First-principles data

crystal  space group  theory  bulk modulus K [GPa]  measured
IrCoNiSi6  P3m1  SevenNet-0 (machine-learned potential)  172  -
Mo  Im-3m  r²SCAN  275  bulk modulus 263 GPa (bcc, polycrystal)
B2 FeCo  Pm-3m  GGA-PBE  192  bulk modulus 188 GPa (300 K)
body-centered cubic V  -  GGA-PBE  190  bulk modulus 158 GPa
GeHfO3  Pm-3m, cubic  vdW-DF-cx  180  -
SnSi5Ge6  Pm, monoclinic  GFN1-xTB (tight binding)  74  -
ordered HgSe0.25Te0.75  P-4m2, tetragonal  Stillinger-Weber (force field)  44  -
ordered Mg0.75Zn0.25O  P3m1, trigonal  MACE-MPA-0 (machine-learned potential)  122  -